Calculated properties

Task: estimate the PBEsol result for YLaS<sub>3</sub> (001) [#11] (d<sub>slab</sub> = 15.6 Å).
Answer: CBM depth below vacuum 4.68 eV

Task: estimate the r2SCAN+D3(BJ)-ATM result for BaGeAs<sub>2</sub> (110) [#122] (d<sub>slab</sub> = 7.9 Å).
Answer: CBM depth below vacuum 2.86 eV

Q: What does r2SCAN+D3(BJ)-ATM give for K<sub>5</sub>RbP<sub>2</sub> (11-20) [#156] (d<sub>slab</sub> = 14.1 Å)?
A: The CBM depth below vacuum is 1.90 eV.

Q: What does PBEsol+D3(BJ) give for cubic K<sub>2</sub>GeF<sub>6</sub> (111) (d<sub>slab</sub> = 14.2 Å)?
A: The CBM depth below vacuum is 1.74 eV.

Q: What does HSE06 give for Cd<sub>5</sub>SSe<sub>4</sub> (100) [#119] (d<sub>slab</sub> = 4.3 Å)?
A: The CBM depth below vacuum is 3.53 eV.

Task: estimate the r2SCAN+D3(BJ) result for Al<sub>5</sub>ScN<sub>6</sub> (10-10) [#157] (d<sub>slab</sub> = 4.8 Å).
Answer: CBM depth below vacuum 3.14 eV

Q: What does r2SCAN give for a two-dimensional structure of Mo<sub>4</sub>WS<sub>4</sub>Se<sub>6</sub> (remark: doubtful)?
A: The CBM depth below vacuum is 4.24 eV.

Task: estimate the rVV10 result for a two-dimensional structure of Mo<sub>4</sub>S<sub>5</sub>Se<sub>2</sub>Te [#6] (1 layer thick) (remark: doubtful).
Answer: CBM depth below vacuum 3.97 eV

Task: estimate the r2SCAN+rVV10 result for PbLaSbO<sub>6</sub> (11-20) [#149] (d<sub>slab</sub> = 5.5 Å).
Answer: CBM depth below vacuum 4.98 eV

Q: What does HISS give for the (110) surface of Rb2PdF3Br [Amm2] (9.0 Å film) (remark: doubtful: the cells may differ in a second way, such as a distortion that only some of them made, so their differences needn't come from the stated change)?
A: The CBM depth below vacuum is 2.39 eV.

Q: What does rVV10 give for a two-dimensional structure of SnZrS<sub>3</sub>Se [#31] (2L) (remark: doubtful)?
A: The CBM depth below vacuum is 6.28 eV.

Task: estimate the PBEsol result for Ge<sub>2</sub>Sb<sub>2</sub>SeTe<sub>4</sub> (010) [#8] (d<sub>slab</sub> = 8.9 Å).
Answer: CBM depth below vacuum 4.57 eV

Q: What does N12 give for a two-dimensional structure of MoO<sub>2</sub>Cl<sub>2</sub>?
A: The CBM depth below vacuum is 5.53 eV.

Task: estimate the HSE06+D3 result for a two-dimensional structure of HfNAt [#59] (2L).
Answer: CBM depth below vacuum 3.56 eV

Task: estimate the GAM result for the (11-20) surface of GaAl3N2P2 [P3m1] (5.2 Å film).
Answer: CBM depth below vacuum 3.95 eV

Task: estimate the PBEsol result for laurionite-type HPbOI (010) (d<sub>slab</sub> = 10.4 Å).
Answer: CBM depth below vacuum 2.61 eV

Task: estimate the r2SCAN result for the (010) surface of Rb2Se5 [C2/m] (17.0 Å film).
Answer: CBM depth below vacuum 3.43 eV

Q: What does HISS give for IrAsTe (001) [#198] (d<sub>slab</sub> = 6.2 Å)?
A: The CBM depth below vacuum is 4.31 eV.

Q: What does LDA give for Cd substituting for Zn in a sheet of ZnMoO4 (1 in 6) (remark: doubtful)?
A: The CBM depth below vacuum is 4.93 eV.

Task: estimate the r2SCAN result for ULi<sub>4</sub>O<sub>5</sub> (110) [#87] (d<sub>slab</sub> = 18.9 Å).
Answer: CBM depth below vacuum 3.40 eV

Q: What does HSE06 give for PbCaBa (001) [#129] (d<sub>slab</sub> = 8.4 Å)?
A: The CBM depth below vacuum is 1.70 eV.

Q: What does rVV10 give for a sheet of Hf3S5Te [P31m] (1 layer)?
A: The CBM depth below vacuum is 5.03 eV.

Q: What does r2SCAN give for CdS (010) [#59] (d<sub>slab</sub> = 19.1 Å)?
A: The CBM depth below vacuum is 4.35 eV.
Experiment gives CdS (P63mc) an electron affinity of 4.8 eV (single crystal, photoemission).

Task: estimate the rev-vdW-DF2 result for the (100) surface of InAl4Sb5 [I-4m2] (6.6 Å film).
Answer: CBM depth below vacuum 4.90 eV